{"formula": "monoclinic Ba2 Nb2 O7", "sg": "No. 12", "case": "-3% uniaxial strain along [010]", "xc": "MACE-MPA-0 (machine-learned potential)", "energy relative to the unstrained cell [meV/atom]": 1.901, "uniaxial stress, positive in tension [GPa]": -0.883}
{"formula": "rhombohedral Hf1 Se2", "sg": "No. 166", "xc": "r²SCAN+rVV10", "remark": "without LO-TO splitting", "highest zone-center phonon frequency [cm-1]": 221}
{"formula": "Rb2SrO2", "sg": "P-3m1", "xc": "mBEEF", "remark": "doubtful: the gap is so narrow that the bands may be inverted", "hole mass (harmonic mean over directions) [m_e]": 0.755}
{"formula": "tetragonal Cd1 Hg2 Mg1 Se4", "sg": "No. 121", "xc": "r²SCAN+SOC", "remark": "doubtful: it includes the strain energy of another functional's geometry", "formation energy [eV/atom]": -0.7}
{"formula": "orthorhombic Ag3 Cu1 V6", "sg": "No. 38", "xc": "N12", "density of states within about 0.4 eV of the Fermi level [states/eV per atom]": 0.898, "energy of mixing from V3Ag2 and V3Cu2 in the I4/mmm structure [meV/atom]": 32.09}
{"formula": "Ni3In", "sg": "P63/mmc", "case": "-0.8% uniaxial strain along [1-100]", "xc": "WC", "density of states within about 0.2 eV of the Fermi level [states/eV per atom]": 1.106, "spin polarisation near the Fermi level [%]": -40.81, "largest spin moment on one atom [μB]": 0.193}
{"formula": "Al2AsSb", "sg": "R3m", "xc": "LDA", "volume [Å³/atom]": 26}
{"formula": "tetragonal Cr5 Ta3", "sg": "No. 123", "xc": "r2SCAN", "calculated band gap [eV]": 0.0}
{"formula": "orthorhombic Ni5 Zr1", "sg": "No. 65", "case": "+1.6% uniaxial strain along [010]", "xc": "HSE06", "volume [Å³/atom]": 12}
{"formula": "α-TiPt", "case": "+1.12% shear strain between [100] and [010]", "xc": "MEAM (force field)", "lowest optical phonon at the zone centre (negative if imaginary) [cm⁻¹]": 95.66}
{"formula": "Cd3Hg3Se2Te2S2", "sg": "Cm", "xc": "r2SCAN", "density [g/cm³]": 6.559, "mean distance to the nearest neighbour [Å]": 2.632, "lattice constant a [Å]": 16.22, "lattice constant b [Å]": 4.405, "lattice constant c [Å]": 10.42, "β of the conventional cell [°]": 105.7}
{"formula": "tetragonal C1 Fe1 Mg1 Ni2", "sg": "No. 123", "xc": "MACE-MPA-0 (machine-learned potential)", "bulk modulus [GPa]": 149}
{"formula": "TaNb2", "sg": "Fd-3m", "xc": "HSE06", "volume [Å³/atom]": 18}
{"formula": "orthorhombic ordered Zr2Sn0.5Ge0.5", "sg": "No. 74", "xc": "HSE06", "formation energy [eV/atom]": -0.6}
{"formula": "trigonal In1 K1 O8 W2", "sg": "No. 164", "xc": "r2SCAN", "remark": "doubtful", "hole mass (harmonic mean over directions) [m_e]": 2.771}
{"formula": "Rb2Au2HfS4", "sg": "C222", "case": "on the lattice of Rb2Ag2HfS4", "xc": "PBEsol", "remark": "without LO-TO splitting", "highest zone-center phonon frequency [cm-1]": 354}
{"formula": "cubic V", "sg": "No. 229", "case": "+1.5% uniaxial strain along [111]", "xc": "r2SCAN", "volume [Å³/atom]": 13, "lab value": "unstrained V (Im-3m): volume = 13.72 Å³/atom (diffraction)"}
{"formula": "Cs4Ca2TeS3", "sg": "Cm", "xc": "PET-OMat-S (machine-learned potential)", "formation energy [eV/atom]": -1.4}
{"formula": "rhombohedral Bi1 K1 S1 Se1", "sg": "No. 160", "xc": "PBEsol", "elastic constant C33 [GPa]": 58.72, "elastic constant C44 [GPa]": 24.65, "Poisson's ratio (Hill average)": 0.256, "longitudinal speed of sound in a polycrystal [km/s]": 3.587, "transverse speed of sound in a polycrystal [km/s]": 2.053, "elastic Debye temperature [K]": 223.3}
{"formula": "tetragonal Cu2 Ti3", "sg": "No. 139", "case": "at 4 GPa", "xc": "EAM (force field)", "remark": "without LO-TO splitting", "highest zone-center phonon frequency [cm-1]": 303}
{"formula": "tetragonal Mg1 Rh1 Zr2", "sg": "No. 99", "case": "at 1.5 GPa", "xc": "HISS", "calculated band gap [eV]": 0.0}
{"formula": "B20 CoSi", "sg": "P213", "case": "+2.4% uniaxial strain along [110], other dimensions held", "xc": "r2SCAN", "remark": "without LO-TO splitting", "highest zone-center phonon frequency [cm-1]": 431, "lab value": "unstrained CoSi (B20 cubic, P213): highest zone-centre phonon = 423.4 cm⁻¹ (single crystal, 40 K, inelastic neutron scattering)"}
{"formula": "tetragonal Cu2 Hg1 Pb1 S4", "sg": "No. 121", "case": "at 2 GPa", "xc": "HSE06", "volume [Å³/atom]": 22}
{"formula": "monoclinic Al1 Ga2 N1 O7", "sg": "No. 8", "xc": "r2SCAN", "volume [Å³/atom]": 11}
{"formula": "tetragonal Hf1 N2 Zn1", "sg": "No. 122", "xc": "RPA@r²SCAN", "formation energy [eV/atom]": -1.0}
{"formula": "cubic Ge1 O5 Sr3", "sg": "No. 215", "case": "at 20 GPa", "xc": "PBEsol", "calculated band gap [eV]": 2.6}
{"formula": "rhombohedral Ni2 Pt1 Si4", "sg": "No. 166", "xc": "r²SCAN+rVV10", "formation energy [eV/atom]": -0.5}
{"formula": "monoclinic Pb4 S1 Se2 Te1", "sg": "No. 8", "case": "+1% uniaxial strain along [001]", "xc": "PBEsol", "energy relative to the unstrained cell [meV/atom]": 0.460, "uniaxial stress, positive in tension [GPa]": 0.518}
{"formula": "tetragonal Bi1 In1 Pt2 Ti2", "sg": "No. 122", "xc": "HSE06", "density [g/cm³]": 11.06, "mean distance to the nearest neighbour [Å]": 2.662, "lattice constant a [Å]": 6.232, "lattice constant c [Å]": 12.52, "mean distance from Bi to its 4 nearest neighbours [Å]": 2.717}
{"formula": "rhombohedral ordered Ba0.8Sr0.2Te", "sg": "No. 166", "case": "+1.2% uniaxial strain along [0001]", "xc": "r2SCAN", "lowest optical phonon at the zone centre (negative if imaginary) [cm⁻¹]": 34.76}
{"formula": "cubic Cd1 La1 Mg1 Sc1", "sg": "No. 216", "xc": "LDA", "volume [Å³/atom]": 25}
{"formula": "monoclinic ordered Ga0.8In0.2", "sg": "No. 12", "xc": "r2SCAN", "lowest optical phonon at the zone centre (negative if imaginary) [cm⁻¹]": 47.08}